First-principles data

We ran HSE06 on Mo4PtNi (Pm) (on the lattice of Ru4PtNi) and found that its calculated energy band gap is 0.0 eV.
When wurtz-stannite AgCd2GaS4 (biaxial ε∥ = -4.5%, (001) plane) is calculated with PBEsol+D3(BJ), the hole effective mass mh* harmonically averaged over directions is 0.385 m_e.
When the uranium antimonide USb (P63/mmc) (starting prototype: wurtzite) is calculated with PET-OMat-S (machine-learned potential) (remark: without LO-TO splitting), the maximum zone-center phonon frequency (no LO-TO splitting) is 141 cm-1.
We ran BEEF-vdW on intermetallic Nb3MoRu2 (P4/mmm) (biaxial ε∥ = -1%, (001) plane) and found that its density of states within about 0.2 eV of the Fermi energy is 0.841 states/eV per atom, its energy relative to the unstrained structure is 4.128 meV per atom and its average of the two in-plane principal stresses (tension taken as positive) is -3.677 GPa.
We ran PBEsol on the cobalt carbide Co3C (R-3c) and found that its V/N is 9 Å³ per atom.
When ZnSc2CSn (P4/mmm) is calculated with MACE-MPA-0 (machine-learned potential), the formation energy from the elements is -0.5 eV/atom.
We ran PBEsol on the plutonium bismuth arsenide Pu4BiAs3 (Pm-3m) and found that its spin polarization ratio near the Fermi energy is 98.84 %, its Hill shear modulus is 42.15 GPa, its polycrystalline Young's modulus (Hill) is 106.4 GPa, its second-order elastic constant C11 is 206.7 GPa, its second-order elastic constant C12 is 8.75 GPa and its second-order elastic constant C44 is 21.78 GPa.
We ran HSE06 on MgLa2Zn3Al4 (P-4m2) and found that its K0 is 68 GPa.
We ran HSE06 on CuWO3F2 (P21/m) (at 16 GPa) and found that its total magnetic moment per atom is 0.1 μB per atom.
When Cd3GeTe4 (Pm-3m) is calculated with r²SCAN, the crystallographic density Dx is 6.882 g/cc, the ⟨dNN⟩ is 3.028 angstrom, the unit-cell edge length a is 6.056 angstrom and the ⟨d⟩ from the Ge site to its 6 NNs is 3.028 angstrom.
When the gallium aluminum nitride Ga4Al3N7 (R3m) is calculated with HSE06, the V/N is 9 Å³ per atom.
When C6H2B2Cl2O4 (P-1) at ambient pressure is measured, the volume is 13.04 Å³/atom (100 K, diffraction). When C6H2B2Cl2O4 (P-1) (at 6 GPa) is calculated with MACE-MPA-0+D3(BJ) (machine-learned potential), the V/N is 11 Å³ per atom.
When intermetallic Cs2AuBi (Cmcm) is calculated with GAM, the hole effective mass mh* harmonically averaged over directions is 1.235 m_e.
We ran rev-vdW-DF2 on intermetallic Fe2PtPdNi2 (P4/mmm) and found that its formation energy from the elements is 0.0 eV/atom.
When intermetallic AgInSn (R3m) is calculated with PBEsol (remark: doubtful: it relaxed to a cell whose proportions differ from the given one's by over 8%), the V/N is 22 Å³ per atom.
Measurements on SnNb2O6 (C2/c) find a volume of 12.87 Å³/atom (diffraction). When foordite (SnNb2O6) is calculated with LDA, the V/N is 12 Å³ per atom.
We ran HSE06+D3 on C2H8BrN (C2/m) and found that its crystallographic density Dx is 1.733 g/cc, its ⟨dNN⟩ is 1.173 angstrom, its unit-cell edge length a is 10.41 angstrom, its lattice parameter b is 9.379 angstrom, its lattice parameter c is 5.318 angstrom and its interaxial angle β in the conventional cell is 111.5 °.
When the strontium silver arsenide SrAgAs (P63/mmc) is calculated with r²SCAN, the Hill shear modulus is 34.73 GPa, the polycrystalline Young's modulus (Hill) is 86.04 GPa, the energy relative to the P-6m2 phase is -50.89 meV per atom, the Poisson's ratio (Hill) is 0.239, the polycrystalline P-wave velocity is 4.104 km s⁻¹ and the transverse acoustic velocity vT in polycrystalline form is 2.404 km s⁻¹.
We ran r²SCAN on intermetallic La3RuSn (Fmmm) and found that its density of states within about 0.2 eV of the Fermi energy is 0.976 states/eV per atom.
We ran optB88-vdW on intermetallic NbIrCo2 (Amm2) (+2% strain along the [010] axis, no transverse cell relaxation) and found that its density of states within about 0.2 eV of the Fermi energy is 0.859 states/eV per atom.
When TlCdSbBr6 (P312) is calculated with r²SCAN, the me* is 1.06 m_e.
When the calcium yttrium selenide CaYSe2 (P4/mmm) is calculated with PBEsol, the V/N is 24 Å³ per atom.
In the lab, unstrained Ir (Fm-3m) shows a volume of 14.15 Å³/atom (diffraction). When fcc Ir (Fm-3m) (-3% biaxial strain in the (110) plane) is calculated with LDA, the V/N is 13 Å³ per atom.
In experiments on FePd3 (Pm-3m), the saturation moment per atom is 1.09 μB (Cu3Au type, 0 K, ordered state). When L12 FePd3 (Pm-3m) is calculated with PBEsol, the total magnetic moment per atom is 1.1 μB per atom.
When the niobium nitride Nb4N3 (R-3m) is calculated with r2SCAN-L, the density of states within about 0.2 eV of the Fermi energy is 0.460 states/eV per atom.
When Pb2HgSSe2 (Cmc21) is calculated with r²SCAN, the calculated energy band gap is 0.8 eV.
When intermetallic Hf4FeCu3 (Pmmm) (+2.4% equibiaxial strain in (001), other strain components zero) is calculated with PBEsol, the density of states within about 0.2 eV of the Fermi energy is 1.045 states/eV per atom, the energy relative to the unstrained structure is 18.02 meV per atom and the average of the two in-plane principal stresses (tension taken as positive) is 7.247 GPa.
We ran r²SCAN on intermetallic CoNiFeCu (Pmm2) (biaxial ε∥ = +3%, (001) plane) and found that its total magnetic moment per atom is 1.3 μB per atom.
When ordered Sr0.5Ca0.5AgAs0.5P0.5 (P-3m1) (biaxial ε∥ = +1.5%, (0001) plane) is calculated with HSE06, the unit-cell edge length a is 4.513 angstrom, the lattice parameter c is 15.94 angstrom, the crystallographic density Dx is 5.307 g/cc, the ⟨dNN⟩ is 2.821 angstrom, the min. Sr–1NN distance is 3.311 angstrom and the first-shell Sr bond distance (max.) is 3.398 angstrom.
When intermetallic Co2Pt3Ni2 (R3m) is calculated with MACE-MPA-0 (machine-learned potential), the Hill shear modulus is 82.69 GPa, the polycrystalline Young's modulus (Hill) is 220.2 GPa, the second-order elastic constant C11 is 370.6 GPa, the second-order elastic constant C12 is 170.7 GPa, the second-order elastic constant C13 is 138.7 GPa and the second-order elastic constant C33 is 330.7 GPa.
When MnWN2 (P63/mmc) is calculated with HSE06, the density of states within about 0.2 eV of the Fermi energy is 0.062 states/eV per atom and the largest single-site spin moment (m_max) is 4.112 Bohr magnetons.
When Al6BSb7 (R3m) is calculated with optB88-vdW, the density of states within about 0.4 eV of the Fermi energy is 0.065 states/eV per atom.